First-principles data

cubic PdSiSe in P2₁3 by DFT (r2SCAN) -> bulk modulus K 119 GPa
monoclinic Zn₅InGaO₈ in P2/m by DFT (r2SCAN) -> bulk modulus K 161 GPa
hexagonal Ni₃SiBi₂ in P6₃/mmc by DFT (r2SCAN) -> bulk modulus K 63 GPa
orthorhombic Hf₃C₂ in Fddd by DFT (r2SCAN) -> bulk modulus K 180 GPa
Cu3Zr8N12 in R-3m by DFT (r2SCAN) -> bulk modulus K 175 GPa
trigonal Cu₆BC₅N₂ in P3m1 by r2SCAN+rVV10 -> bulk modulus K 143 GPa
TiFeIrAl in F-43m by DFT (r2SCAN) -> bulk modulus K 231 GPa
tetragonal Ca₄Si₃B₁₈ in I-4m2 by DFT (r2SCAN) -> bulk modulus K 127 GPa
hexagonal Rb₃Ta₃W₁₃S₃₂ in P-6 by r2SCAN+rVV10 -> bulk modulus K 39 GPa
orthorhombic ZrGa₂Si in Cmcm by DFT (r2SCAN) -> bulk modulus K 106 GPa
orthorhombic ordered Mg₀.₅Zn₀.₅As in P2₁2₁2₁ by r2SCAN+rVV10 -> bulk modulus K 60 GPa
tetragonal Co₂GeO₆ in P4₂/mnm by DFT (r2SCAN) -> bulk modulus K 264 GPa
cubic LiThCu₄ in F-43m by DFT (r2SCAN) -> bulk modulus K 102 GPa
monoclinic Lu₃SnNb₃WO₁₆ in P2 by DFT (r2SCAN) -> bulk modulus K 120 GPa
hexagonal ordered HfSb₀.₅As₀.₅ in P-6m2 by DFT (r2SCAN) -> bulk modulus K 111 GPa
DyMg in Pm-3m by DFT (r2SCAN) -> bulk modulus K 42 GPa
monoclinic LaYbTiN₃ in C2/c by DFT (r2SCAN) -> bulk modulus K 110 GPa
tetragonal CaCuF₄ in I4/mcm by r2SCAN+U -> bulk modulus K 88 GPa
orthorhombic Sc₂WO₆ in Pbcn by DFT (r2SCAN) -> bulk modulus K 188 GPa
hexagonal Hf₅Ir₃B in P6₃/mcm by DFT (PBEsol) -> bulk modulus K 189 GPa
AlF3 in P-1 by DFT (r2SCAN) -> bulk modulus K 49 GPa; vs observed: AlF3 (R-3c): bulk modulus 53.06 GPa (powder, 295 K, diamond-anvil X-ray diffraction)
triclinic Sc₂₃MoTeSe₂₃S₂₄ in P1 by DFT (r2SCAN) -> bulk modulus K 56 GPa
cubic AcPt₃ in Pm-3m by DFT (r2SCAN) -> bulk modulus K 140 GPa
monoclinic LiVO₂(OH)₂ in P2₁ by r2SCAN+D4 -> bulk modulus K 34 GPa